- orthorhombic ZrSnO₄ (zirconium tin oxide) [Cmmm], at 8 GPa: rigid-ion Morse (force field) volume 12.0 Å³/atom
- rhombohedral Ga₄PN₂Sb [R3m]: hybrid DFT (HSE06) volume 17.3 Å³/atom
- tetragonal Ba-Cd-In compound BaCdIn₃ [I4mm]: DFT (r2SCAN) volume 29.5 Å³/atom
- PtNi5 [Cmmm]: PET-OMat-S (machine-learned potential) volume 11.7 Å³/atom
- orthorhombic V-Pd-Zn-Cd compound V₃Pd₆Zn₂Cd [Cmmm]: DFT (PBEsol) volume 14.2 Å³/atom
- cubic elemental silicon (Si) [Ia3̄], (001) biaxial strain, ε = -3%: SCC-DFTB (tight binding) volume 17.7 Å³/atom; vs observed: unstrained Si (Ia-3): volume = 18.26 Å³/atom (diffraction)
- Co3Si [P63/mmc]: rVV10 volume 10.6 Å³/atom
- tetragonal Co-Pd compound CoPd₈ [I4/mmm]: PET-OMat-S (machine-learned potential) volume 14.9 Å³/atom
- orthorhombic GeSi₅ [Imm2], at 6 GPa: GFN1-xTB (tight binding) volume 21.1 Å³/atom
- tetragonal Zr-Pt-Ni compound ZrPt₂Ni [P4/mmm]: hybrid DFT (HSE06) volume 15.1 Å³/atom
- orthorhombic ordered Ga₀.₅Al₀.₅BSb₂ [Pmm2]: hybrid DFT (HSE06) volume 23.2 Å³/atom
- triclinic ordered NaAlSe₁.₅S₀.₅ [P1]: DFT (r2SCAN) volume 24.6 Å³/atom
- tetragonal ordered In₀.₅Al₀.₅Si [P4/mmm]: PET-MAD-S 1.6 (machine-learned potential) volume 18.4 Å³/atom
- hexagonal Ti₂NbSi₃ (titanium niobium silicide) [P6̄m2]: DFT (r2SCAN) volume 15.2 Å³/atom
- CsNa2Bi [Pmmn]: PET-OMAD-S (machine-learned potential) volume 39.6 Å³/atom
- KMgBN2 [I-4m2]: PET-OMAD-S (machine-learned potential) volume 18.1 Å³/atom
- tetragonal dinickel boride (Ni₂B) [I4/mcm], at 1.5 GPa: MS-PBEl volume 8.5 Å³/atom; vs observed: Ni2B (I4/mcm) at ambient pressure: volume = 8.82 Å³/atom (diffraction)
- orthorhombic Ga₄PBiSb₂ [Pmm2]: DFT (r2SCAN) volume 27.2 Å³/atom
- monoclinic CsAlSe₃ (cesium aluminum selenide) [Cc]: DFT (PBEsol) volume 32.1 Å³/atom
- WMoIrAl [F-43m]: DFT (PBEsol) volume 14.7 Å³/atom
- GaAl2P2As [I-4m2]: GFN1-xTB (tight binding) volume 21.8 Å³/atom
- orthorhombic Sn₃NiN (tin nickel nitride) [Cmcm]: DFT (r2SCAN) volume 17.3 Å³/atom
- double perovskite MgLa₂TiO₆: SevenNet-l3i5 (machine-learned potential) volume 12.5 Å³/atom; vs observed: volume = 12.10 Å³/atom (diffraction)
- MoGa3 [Pm-3m]: AM05 volume 15.0 Å³/atom